First-principles data

Task: estimate the Stillinger-Weber (force field) result for 15R-ZnS.
Answer: volume 19.7 Å³ per atom
Experiment gives it a volume of 19.85 Å³/atom (15-layer polytype, diffraction).

Task: estimate the bond-order (force field) result for ordered CdSe₀.₅Te₀.₅ (R3m) (ε_biax = -3.6% in the (0001) plane).
Answer: volume 29.3 Å³ per atom

Q: What does GGA-PBEsol give for rocksalt RbBr (Fm3̄m)?
A: The volume is 40.1 Å³ per atom.
As measured, it has a volume of 40.65 Å³/atom (diffraction).

Task: estimate the PET-OMat-S (machine-learned potential) result for BaTaO₃ (Pm3̄m) (ε_biax = -2% in the (001) plane).
Answer: volume 13.7 Å³ per atom

Q: What does optB88-vdW give for TaWS4 (P-6m2)?
A: The volume is 19.1 Å³ per atom.

Task: estimate the PET-MAD-S 1.6 (machine-learned potential) result for HfMoO₅ (C2/m) (86% unlike-species pairs, Cm ordering).
Answer: volume 14.3 Å³ per atom

Task: estimate the PET-OMat-S (machine-learned potential) result for GeSnO₃ (Amm2) (pressure: 5 GPa).
Answer: volume 13.3 Å³ per atom

Task: estimate the GGA-PBE result for Cs₄Ni₆AuPb₂ (R3̄m).
Answer: volume 28.0 Å³ per atom

Task: estimate the GGA-PBE result for rhombohedral LaAlO3 (R-3c) (+1% biaxial strain in the (0001) plane).
Answer: volume 11.4 Å³ per atom
In the lab, unstrained LaAlO3 (R-3c) shows a volume of 10.85 Å³/atom (diffraction).

Task: estimate the GGA-PBEsol result for HfWTi₂O₈ (Cm) (+3% uniaxial strain parallel to [010]).
Answer: volume 12.9 Å³ per atom

Task: estimate the DFT-LDA result for ZrSn₃S₈ (Pm).
Answer: volume 21.4 Å³ per atom

Task: estimate the GGA-PBEsol result for Pb₂TiSnO₆ (P4mm).
Answer: volume 13.0 Å³ per atom